First-principles data

Formula & Space group & Case & Theory & Remark & Result & experimental value \\
\hline
YCrCo8Si4 & No. 140 & - & DFT-PBE & - & unit cell dimension a 7.721 Å; lattice parameter c 11.55 Å & - \\
Li2FeNi3O8 & No. 166 & +0.75% isotropic strain within the (0001) plane & SevenNet-l3i5 (machine-learned potential) & - & elastic strain energy 0.651 meV atom⁻¹; half-trace of the in-plane stress tensor (compression negative) 1.412 GPa & - \\
HfTi3O8 & Cmmm & -1.5% biaxial strain in the (010) plane & DFT-PBE & - & harmonic mean of the directional hole effective masses 2.608 m_e; elastic strain energy 9.526 meV atom⁻¹; half-trace of the in-plane stress tensor (compression negative) -9.438 GPa & - \\
ordered CdSe0.75Te0.25 & No. 156 & under uniaxial strain of -1.5% in the [0001] direction & DFT-PBEsol & - & mean atomic volume 29.4 Å³/atom & - \\
LuNi3Al9 & No. 155 & - & DFT-PBE & - & mean atomic volume 16.0 Å³/atom & - \\
Cd3PbSe4 & No. 221 & at the lattice parameters of BaCd3Se4 & DFT-PBE & - & mean distance to the closest neighbouring atom 3.033 Å; average distance from the Pb site to its 6 nearest neighbors 3.033 Å & - \\
ordered CdS0.5Se0.5 & No. 123 & - & AM05 & doubtful & N(E) within ~0.2 eV of E_F 0.104 states/eV per atom & - \\
α-NaOH & - & at p = 3 GPa & HSE06@PBE & - & computed smallest valence-to-conduction band gap at the same k-point 4.969 eV & - \\
MnFe2Co2Ni7 & No. 38 & - & DFT-PBE & - & net magnetization 1.35 Bohr magnetons per atom & - \\
cubic GaAs & - & +1.6% uniaxial deformation along [110], cell otherwise fixed & DFT-PBE & - & mean distance to the closest neighbouring atom 2.495 Å; shortest center-to-vertex distance in the As coordination polyhedron 2.495 Å; maximum distance from As to its first-shell neighbors 2.509 Å & - \\
VMnO4 & Cmmm & - & SevenNet-0 (machine-learned potential) & - & B_0 151 GPa & - \\
BaSrHfTiO6 & No. 47 & +2% equibiaxial strain in (100), other strain components zero & DFT-PBEsol & - & computed smallest valence-to-conduction band gap at the same k-point 2.415 eV & - \\
CuBiNF & P3m1 & - & WC & - & CBM effective mass 0.74 m_e & - \\
GeS & - & ultrathin sheet, uniaxially strained by +1.5% along a shortest lattice vector & DFT-r2SCAN & - & lowest optical phonon frequency at Γ (imaginary shown as negative) 99.08 cm-1 & - \\
ScNbH2 & Pmmm & +1.2% biaxial strain in the (100) plane & DFT-PBE & - & lowest optical phonon frequency at Γ (imaginary shown as negative) 143.3 cm-1 & - \\
In2Ge2O7 & Fd-3m & at 4.5 GPa & RPBE & - & mean atomic volume 10.9 Å³/atom & In2Ge2O7 (C2/m) at ambient pressure: volume = 12.54 Å³/atom (diffraction) \\
Al2SeS & P-6m2 & at 2 GPa & r²SCAN+D3(BJ) & - & mean atomic volume 22.0 Å³/atom & - \\
Bi2S3 & - & ultrathin sheet, under an in-plane biaxial strain of -1% & DFT-PBEsol & - & conduction band minimum below the vacuum level 4.37 eV & - \\
SnO & - & ultrathin sheet, under an in-plane biaxial strain of +0.8% & DFT-PBEsol & - & mean distance to the closest neighbouring atom 2.129 Å; out-of-plane distance between the outermost atoms 2.664 Å; shortest center-to-vertex distance in the Sn coordination polyhedron 2.129 Å; maximum distance from Sn to its first-shell neighbors 2.166 Å & - \\
WTeMo2O12 & No. 8 & -1% isotropic strain within the (001) plane & DFT-PBEsol & doubtful & harmonic mean of the directional hole effective masses 1.566 m_e; elastic strain energy 3.803 meV atom⁻¹ & - \\
rock-salt TiN & - & under uniaxial strain of +3% in the [001] direction & DFT-PBEsol & - & mean atomic volume 9.5 Å³/atom & unstrained TiN (Fm-3m): volume = 9.49 Å³/atom (diffraction) \\
β-SnTe & - & - & optB88-vdW & - & ν_H 0.226; polycrystalline longitudinal elastic wave velocity v_l 3.479 km s⁻¹; transverse elastic wave velocity in the polycrystal 2.070 km s⁻¹; Debye temperature (elastic) 210.9 K & Poisson's ratio = 0.267 (isotropic average of measured elastic constants), longitudinal speed of sound = 3250 m/s, or 3.25 km/s (ultrasonic pulse echo), transverse speed of sound = 1838 m/s, or 1.838 km/s, Debye temperature = 130 K (approximate) \\
Bi2Te3 & No. 166 & -0.8% isotropic strain within the (0001) plane & PET-OMAD-S+D3(BJ) (machine-learned potential) & - & lowest optical phonon frequency at Γ (imaginary shown as negative) 45.54 cm-1 & - \\
Ga3Al3N4P2 & No. 8 & -1.2% isotropic strain within the (001) plane & DFT-PBEsol & - & computed band-gap energy 0.00 eV & - \\
Li2CdSnGa2 & No. 160 & - & MACE-MPA-0 (machine-learned potential) & - & lowest optical phonon frequency at Γ (imaginary shown as negative) 45.51 cm-1 & - \\
ZrSi & No. 65 & relaxed from a Pmm2 structure & DFT-PBEsol & - & mean atomic volume 17.5 Å³/atom & ZrSi (Cmcm): volume = 17.49 Å³/atom (diffraction) \\
HfSnCl8 & No. 3 & at the lattice parameters of HfTiCl8 & DFT-PBE & - & computed smallest valence-to-conduction band gap at the same k-point 2.236 eV & - \\
HgZnSe2 & P63mc & - & DFT-PBEsol & - & unit cell dimension a 4.147 Å; lattice parameter c 13.75 Å; crystal density 6.878 g/cm³; mean distance to the closest neighbouring atom 2.503 Å & - \\
Nb8C3N5 & No. 47 & +1.5% equibiaxial strain in (001), other strain components zero & PET-MAD-S 1.6 (machine-learned potential) & - & elastic strain energy 8.649 meV atom⁻¹; half-trace of the in-plane stress tensor (compression negative) 7.952 GPa & - \\
ZrTaTi2Si4 & No. 47 & at p = 8 GPa & DFT-PBEsol & - & mean atomic volume 14.6 Å³/atom & - \\
NbCrGe & No. 189 & - & MACE-MPA-0 (machine-learned potential) & - & E_form -0.28 eV per atom & - \\
YTaTe4 & P-6m2 & at 1.5 GPa & WC & - & N(E) within ~0.2 eV of E_F 0.936 states/eV per atom & - \\